DFT results

compound; space group; system; theory; volume [Å³ per atom]; experiment
tetragonal NRhSr₂Zn; P4/mmm; -; MACE-MPA-0 (machine-learned potential); 23; -
rhombohedral RuTi₄; R3̄m; -; PBEsol; 15; -
orthorhombic Sb₂SeY₃; Immm; -; HSE12s+SOC; 28; -
orthorhombic AuNb₆Pd₃; Amm2; -; MS0; 17; -
monoclinic Mo₂S₄V; C2/m; +2.4% axial strain in the [001] direction; SevenNet-l3i5 (machine-learned potential); 16; unstrained Mo2S4V (C2/m): volume = 16.03 Å³/atom (diffraction)
Ni3Ga; I4/mmm; -; optB86b-vdW; 11; -
trigonal Cu₇Ni₅; P3m1; -1.2% (0001) biaxial strain; PET-OMat-S (machine-learned potential); 11; -
cubic CMgZr₃; Pm3̄m; -; MS-PBEl; 19; -
Mn3B4; Immm; -; PBEsol; 8; volume = 8.24 Å³/atom (diffraction)
hexagonal diamond elemental silicon; P6₃/mmc; -3.6% (112̄0) biaxial strain; LDA; 19; unstrained Si (Fd-3m): volume = 20.02 Å³/atom (diffraction)
monoclinic AuIn; P2₁/m; -; HSE06; 21; -
Ag7Ga2; P-3m1; +2% uniaxial strain along [0001]; PBEsol+D3(BJ); 16; -
tetragonal GeNiPtSi; P4mm; -; LDA; 14; -
tetragonal AsPdRh; P4/nmm; +0.8% axial strain in the [100] direction; r2SCAN; 16; -
monoclinic S₄SeSn₈Te₃; C2/m; +2% axial strain in the [001] direction; PBEsol; 27; -
IrCuAl2; Cmme; -; N12; 13; -